Computed values

Compound; Space group; Method; Remark; Result; measured
orthorhombic BiSeI; Pnma; AM05; it relaxed far from the starting structure; "unit-cell parameter a 8.595 angstrom; lattice parameter b 4.178 angstrom; lattice parameter c 12.127 angstrom"; a = 8.707, b = 4.22, c = 10.584 Å (on the paper's own axes)
tetragonal GdRh2Si2; I4/mmm; vdW-DF-cx; -; "unit-cell parameter a 4.034 angstrom; lattice parameter c 9.985 angstrom"; a = 4.042, c = 9.986 Å (ThCr2Si2-type tetragonal, powder X-ray diffraction)
orthorhombic Cs2HgSe2; Pbam; r2SCAN+D3; -; "unit-cell parameter a 8.250 angstrom; lattice parameter b 10.335 angstrom; lattice parameter c 4.750 angstrom"; a = 8.185, b = 10.33, c = 4.711 Å (single crystal, 100 K, single-crystal X-ray diffraction, on the paper's own axes)
α-MgH2; P42/mnm; PBE+D3; -; "unit-cell parameter a 4.434 angstrom; lattice parameter c 2.988 angstrom"; a = 4.52, c = 3.025 Å (β, rutile type)
body-centered cubic Na; -; revPBE+D3; -; unit-cell parameter a 4.072 angstrom; a = 4.225 Å (bcc, at low temperature)
Hf2InC MAX phase; P63/mmc; r2SCAN+D3; -; "unit-cell parameter a 3.302 angstrom; lattice parameter c 14.721 angstrom"; a = 3.31 Å (powder, X-ray diffraction)
monoclinic BaTi5O11; P21/c; r2SCAN0; -; "unit-cell parameter a 7.495 angstrom; lattice parameter b 13.997 angstrom; lattice parameter c 9.887 angstrom; lattice parameter β 130.26 °"; -
monoclinic CaTe2O5; P21/c; r2SCAN+D4; -; "unit-cell parameter a 9.402 angstrom; lattice parameter b 5.677 angstrom; lattice parameter c 11.042 angstrom; lattice parameter β 115.04 °"; -
body-centered cubic Li; -; optB86b-vdW; -; unit-cell parameter a 3.442 angstrom; a = 3.51 Å (bcc, higher-temperature allotrope)
triclinic NbBr5; P-1; HSEsol; -; "unit-cell parameter a 6.686 angstrom; lattice parameter b 7.240 angstrom; lattice parameter c 9.731 angstrom; lattice angle α 109.16 °; lattice parameter β 90.89 °; lattice angle γ 116.09 °"; -
tetragonal Th3Si2; P4/mbm; r²SCAN; -; "unit-cell parameter a 7.860 angstrom; lattice parameter c 4.168 angstrom"; a = 7.835, c = 4.154 Å (diffraction)
tetragonal Mn3Ta2O8; I41/a; revTPSS; -; "unit-cell parameter a 11.231 angstrom; lattice parameter c 9.792 angstrom"; a = 11.273 Å (tetragonal anion-deficient fluorite-related, 300 K, powder neutron diffraction)
LaRu4P12; Im-3; GGA-PBEsol; -; unit-cell parameter a 8.029 angstrom; a = 8.06 Å (powder)
La4FeSb2Se10; Pbcm; BLYP; -; "unit-cell parameter a 16.210 angstrom; lattice parameter b 8.280 angstrom; lattice parameter c 14.117 angstrom"; a = 15.596, b = 7.869, c = 13.96 Å (293 K, diffraction, on the paper's own axes)
monoclinic MoF5; C2/m; revPBE+D3; D3 may have made this false; "unit-cell parameter a 9.754 angstrom; lattice parameter b 14.525 angstrom; lattice parameter c 5.281 angstrom; lattice parameter β 95.41 °"; a = 9.65, b = 14.245, c = 5.31 Å (293 K, powder XRD, on the paper's own axes)
RbBa2P5O15; Pc; GGA-PBEsol; -; "unit-cell parameter a 8.694 angstrom; lattice parameter b 7.328 angstrom; lattice parameter c 13.889 angstrom; lattice parameter β 128.56 °"; -
zinc-blende GaN; F-43m; revTPSS; -; unit-cell parameter a 4.528 angstrom; a = 4.5 Å (cubic)
CsErZnTe3; Cmcm; r2SCAN0; -; "unit-cell parameter a 4.388 angstrom; lattice parameter b 17.073 angstrom; lattice parameter c 11.614 angstrom"; a = 4.36, b = 16.706, c = 11.534 Å (153 K, diffraction, on the paper's own axes)
tetragonal NbIr; P4/mmm; r2SCAN+D4; -; "unit-cell parameter a 2.855 angstrom; lattice parameter c 3.858 angstrom"; a = 2.85, c = 3.861 Å (diffraction)
tetragonal KAg2SbS4; I-42m; vdW-DF3-opt2; -; "unit-cell parameter a 6.860 angstrom; lattice parameter c 8.436 angstrom"; a = 6.886, c = 8.438 Å (diffraction)
rock-salt SrS; -; SCAN; -; unit-cell parameter a 6.008 angstrom; a = 6.01 Å (rock salt)
high-temperature Ru2Ge3; -; BEEF-vdW; -; "unit-cell parameter a 5.804 angstrom; lattice parameter c 9.388 angstrom"; a = 5.67, c = 9.184 Å (diffraction)
tetragonal SrFe2As2; I4/mmm; r2SCAN+rVV10; -; "unit-cell parameter a 3.954 angstrom; lattice parameter c 12.564 angstrom"; a = 3.924, c = 12.364 Å (diffraction)
cubic Ni2HfGa; Fm-3m; LAK; -; unit-cell parameter a 6.106 angstrom; a = 6.045 Å (diffraction)